Computed values

r2SCAN predicts that HfMo4 in R-3m has a volume of 17 Å³/atom.

PBEsol predicts that NaBiHf2O6 in R3 (uniaxial [11-20] strain of +3%) has a lowest optical phonon at the zone centre (negative if imaginary) of 93.56 cm⁻¹, a mean electronic relative permittivity of 5.087 and a long-wavelength refractive index (mean over directions) of 2.255.

HSE06 gives Sr2H3Br in P-3m1 a calculated band gap of 3.0 eV.

MACE-MPA-0 (machine-learned potential) gives Zn2AlBiO6 in R3 an elastic constant C44 of 19.54 GPa, a Poisson's ratio (Hill average) of 0.381, a longitudinal speed of sound in a polycrystal of 5.398 km/s, a transverse speed of sound in a polycrystal of 2.370 km/s and an elastic Debye temperature of 354.8 K.

MS1 gives Ta2NbAu in P4/mmm a calculated band gap of 0.0 eV.

OFR2 gives Sc3Pt2Au in P4/mmm a density of states within about 0.2 eV of the Fermi level of 0.589 states/eV per atom.

HSE06 gives Ga3AlAs4 in P3m1 (remark: without LO-TO splitting) a highest zone-center phonon frequency of 374 cm-1.

PET-OMat-S (machine-learned potential) predicts that Pt4ZnGe2 in P4/mmm has a shear modulus (Hill average) of 45.45 GPa, a Young's modulus (Hill average) of 124.7 GPa, an elastic constant C11 of 229.3 GPa, an elastic constant C12 of 153.3 GPa, an elastic constant C13 of 121.7 GPa and an elastic constant C33 of 212.8 GPa.

r2SCAN gives RuPtAl2 in P4/mmm a phonon-limited resistivity at 300 K of 3 μΩ cm.

PBEsol predicts that titanium tin carbide in R3m has a density of states within about 0.2 eV of the Fermi level of 0.411 states/eV per atom and a mean Fermi velocity of 4.759 10⁵ m/s.

LDA gives fluorite-type tin dioxide a formation energy of -1.6 eV/atom. Experiment gives SnO2 (tetragonal, P42/mnm) a formation enthalpy of -580.7 kJ/mol (298 K).

HSE06 gives K2GaO2F in P-3m1 (remark: doubtful) a hole mass (harmonic mean over directions) of 1.896 m_e.

r2SCAN gives SnB2O3Cl2 in P31m (remark: doubtful: it includes the strain energy of another functional's geometry) a formation energy of -1.7 eV/atom.

PBEsol gives Mg2CdS2Se in Cmc21 a hole mass (harmonic mean over directions) of 0.666 m_e, a shear modulus (Hill average) of 16.49 GPa, a Young's modulus (Hill average) of 45.00 GPa, a Poisson's ratio (Hill average) of 0.364 and a longitudinal speed of sound in a polycrystal of 4.723 km/s.

HSE06 gives HgGaAsS in R3m a formation energy of -0.4 eV/atom.

HSEsol gives Y6Al2O in Fm-3m a calculated band gap of 0.0 eV.

r2SCAN gives D022 VNi3 in I4/mmm (under biaxial strain of -0.75% in the (001) plane) a lattice constant a of 3.464 Å, a lattice constant c of 7.188 Å, a density of 8.742 g/cm³, a mean distance to the nearest neighbour of 2.449 Å, a shortest distance from Ni to its first shell of neighbours of 2.449 Å and a longest distance from Ni to its first shell of neighbours of 2.496 Å. Experimentally, unstrained VNi3 (TiAl3 type (DO22), I4/mmm) has a = 3.55 Å.

PBEsol gives YFeAl2 in Cmcm a bulk modulus of 88 GPa.

SevenNet-0 (machine-learned potential) gives MgLaNi2Sb2 in P-3m1 a volume of 21 Å³/atom.

PET-OMAD-S+D3(BJ) (machine-learned potential) gives Ga2AlAs2P in Cm a volume of 21 Å³/atom.

HSE06+D3(BJ) gives InBiS3 in Cmc21 a lowest optical phonon at the zone centre (negative if imaginary) of 18.76 cm⁻¹.

WC predicts that Li4TiSnO6 in C2/m has a calculated band gap of 2.2 eV.

PET-OMat-S+D3(BJ) (machine-learned potential) gives AsF3 in Cmcm a lowest optical phonon at the zone centre (negative if imaginary) of -253.6 cm⁻¹.

PET-OMat-S (machine-learned potential) gives BAl3P2Sb2 in Cm an elastic Debye temperature of 371.2 K.

HISS+SOC gives calcium zirconate in Cmcm a volume of 13 Å³/atom. As measured, CaZrO3 (Pm-3m) has a volume of 12.99 Å³/atom (diffraction).

PET-OMAD-S (machine-learned potential) gives YSc3Pt4Sb4 in P-43m a shear modulus (Hill average) of 55.21 GPa, a Young's modulus (Hill average) of 143.3 GPa, a highest zone-centre vibration of the computed cell of 241.5 cm⁻¹, an energy of mixing from YPtSb and ScPtSb in the F-43m structure of 8.328 meV/atom, a Poisson's ratio (Hill average) of 0.298 and a longitudinal speed of sound in a polycrystal of 4.473 km/s.

r²SCAN+D3(BJ)-ATM gives Ba2LaBiO6 in C2/m a lowest optical phonon at the zone centre (negative if imaginary) of 58.18 cm⁻¹, a mean electronic relative permittivity of 4.445 and a long-wavelength refractive index (mean over directions) of 2.108.

r²SCAN+rVV10 predicts that GeNb3C3Sn in Pmm2 (+1.5% biaxial strain parallel to (001), zero out-of-plane strain) has a mean distance to the nearest neighbour of 2.167 Å, a shortest distance from C to its first shell of neighbours of 2.044 Å and a longest distance from C to its first shell of neighbours of 2.198 Å.

vdW-DF-cx gives AlB4N5 in I-4m2 a calculated band gap of 3.3 eV.

PBEsol predicts that PdNi2Al in P4/mmm (remark: without LO-TO splitting) has a highest zone-center phonon frequency of 310 cm-1.

LDA gives SrAu3Ga2 in P6/mmm a formation energy of -0.5 eV/atom.

N12 predicts that NbCd3 in Pm-3m has a calculated band gap of 0.0 eV.